Computed values

Within diffusion Monte Carlo on cohesion (with LDA's fixed nodes, against r2SCAN+rVV10), AsP (space group No. 160) is found to have a ΔE_coh (DMC − DFT) of -0.18 eV/atom. the niobium palladium arsenide Nb5Pd4As4 (space group No. 87) was studied in r2SCAN, where its heat of formation equals -0.6 eV/atom. Within HSE06, HfSe2S (space group P21/m) is found to have a calculated E_g (direct) of 1.47 eV and a calculated band-gap energy (incl. SOC) of 1.20 eV. the strontium cobalt hydride SrCo2H6 (space group No. 51) was studied in r2SCAN, where its mass per unit volume equals 4.35 g/cm^3, its decomposition energy (negative if stable) equals 65 meV/atom, its cohesion energy equals 3.06 eV/atom and its density of states at the Fermi energy equals 0.15 per eV per atom. TaCo2B2 (space group I4/mmm) was studied in r2SCAN, where its mean atomic volume equals 9 Å³/atom. β-antimony tetroxide was studied in r2SCANh, where its heat of formation equals -1.5 eV/atom. As measured, Sb2O4 (orthorhombic, Pna21) has a formation enthalpy of -214 kcal/mol, or -1.55 eV/atom (298 K). Within r2SCAN, the aluminum silicide Al5Si (space group No. 65) is found to have an incompressibility of 92 GPa. Mg2In2Te5 (space group P-3m1) was studied in r2SCAN+rVV10, where its heat of formation equals -0.7 eV/atom. Within r2SCAN, intermetallic HfZn(210) surface (space group No. 221) is found to have a work function of 4.1 eV. pyroxene-type iron metagermanate was studied in derived from the RPA on the spins' coupling (on r2SCAN+U's orbitals) (remark: too small to rank the orders), where its RPA stabilisation of the most favourable antiparallel state with respect to the ferromagnet equals 2 meV per magnetic atom. the actinium platinum telluride Ac6PtTe5 (space group No. 12) was studied in vdW-DF-cx, where its mass per unit volume equals 8.52 g/cm^3, its decomposition energy (negative if stable) equals 1 meV/atom and its density of states at the Fermi energy equals 0.46 per eV per atom. alpha-sodium manganese dioxide was studied in the RPA on the volume (on r2SCAN's orbitals), where its equilibrium volume V_0 within the random phase approximation (RPA) equals 10.75 Å³/atom. In experiments on NaMnO2 (C2/m), the volume is 10.70 Å³/atom (diffraction). Within r2SCAN, Ba4OF6 (space group No. 137) is found to have an incompressibility of 57 GPa. Within HSE06, ordered Sr0.5Ca0.5O2 (space group No. 5) is found to have a calculated E_g of 5.1 eV. Within r2SCAN, ordered GaSb0.5As0.5(102) surface (space group No. 122) is found to have a surface energy of 0.6 J m-2. Within r2SCAN, intermetallic Ti6AuGa5 (space group No. 71) (remark: the magnetic order is undecided) is found to have a magnetic moment per atom of 0.0 Bohr magnetons per atom.